Formula & Space group & Method & Average volume per atom [A^3/atom] & experiment \\
\hline
Y$_{7}$RhS$_{5}$ & Cmcm & DFT-r2SCAN & 22.5 & - \\
Rb2MoO2F4 & Cmc21 & DFT-r2SCAN & 16.7 & - \\
Y$_{2}$Sc$_{4}$C$_{3}$Bi$_{3}$ & C2/c & DFT-r2SCAN & 20.1 & - \\
Ag$_{2}$HgF$_{5}$ & C2/c & DFT-r2SCAN & 15.1 & - \\
La2AgAuSi2 & P-6m2 & DFT-r2SCAN & 23.5 & - \\
C$_{14}$H$_{10}$N$_{2}$O$_{9}$Re$_{2}$ & P-1 & r2SCAN+rVV10 & 11.9 & - \\
langbeinite-type Cs$_{2}$Ca$_{2}$Be$_{3}$F$_{12}$ & - & DFT-r2SCAN & 15.9 & volume 15.99 Å³/atom (diffraction) \\
KAgZn$_{2}$Cl$_{6}$ & C2/c & r2SCAN+rVV10 & 26.4 & - \\
(NH$_{4}$)$_{2}$CrF$_{5}$·6H$_{2}$O & P-3c1 & r2SCAN+U+rVV10 & 7.9 & - \\
Nb$_{2}$PdSe$_{5}$ & C2/m & DFT-r2SCAN & 21.8 & - \\
MnAsO$_{4}$ & Pnma & r2SCAN+U & 12.6 & MnAsO4 (P21/c): volume 11.89 Å³/atom (293 K, diffraction) \\
CaEu$_{2}$NbO$_{6}$ & P2$_{1}$/c & DFT-r2SCAN & 13.6 & - \\
Rb$_{2}$BaO$_{2}$ & P2$_{1}$/c & r2SCAN+rVV10 & 25.1 & - \\
Pd5RhTe12 & C2/m & r2SCAN+rVV10 & 25.5 & - \\
CoPt$_{2}$Zn & I4/mmm & DFT-r2SCAN & 13.8 & - \\
RbNaCuF6 & Ima2 & DFT-r2SCAN & 14.8 & - \\
Co$_{2}$Ni$_{5}$Ir$_{2}$ & P-1 & DFT-r2SCAN & 11.6 & - \\
Ag$_{4}$In$_{2}$Al & Cm & DFT-r2SCAN & 18.9 & - \\
RbCeSe4 & P4/nbm & r2SCAN+rVV10 & 29.2 & - \\
Mg$_{4}$Rh$_{2}$In$_{5}$ & P2/m & DFT-r2SCAN & 20.7 & - \\
HfTi$_{2}$Se$_{4}$ & C2/m & DFT-r2SCAN & 21.1 & - \\
Cs3ScPo3 & C2/m & r2SCAN+rVV10 & 51.4 & - \\
(NH$_{4}$)$_{2}$ReCl$_{6}$ & Fm-3m & r2SCAN+rVV10 & 13.7 & - \\
AgSeO4 & P2_1/c, No. 14 & r2SCAN+rVV10 & 12.8 & - \\
Ti$_{4}$AuZnN$_{2}$ & P-6m2 & DFT-r2SCAN & 13.2 & - \\
Sc$_{2}$Ir$_{2}$Ga$_{3}$Al & Cm & DFT-r2SCAN & 16.8 & - \\
La3Ir & Cmcm & DFT-r2SCAN & 31.9 & - \\
Hg$_{3}$PI$_{3}$ & Pm & r2SCAN+rVV10 & 33.9 & - \\
Li2Dy2ZrS6 & C2/m & DFT-r2SCAN & 21.6 & - \\
HfIr$_{2}$Zn & P4/mmm & DFT-r2SCAN & 15.3 & - \\
Nb2MoTe6 & C2/m & r2SCAN+rVV10 & 26.9 & - \\
YNiPuO6 & P-31c & r2SCAN+U & 13.0 & - \\